| Compound | Symmetry | Functional | Cell volume per atom [Å^3/atom] | experimental value |
|---|---|---|---|---|
| Cs2SiSe4 | C2/m | PBE+D3(BJ) | 35 | volume = 35.12 Å³/atom (298 K, diffraction) |